Formula, Symmetry, observed, Functional, Volume [Å³/atom]
TlAgSe, #62, volume = 25.11 Å³/atom (diffraction), vdW-DF-cx, 23.7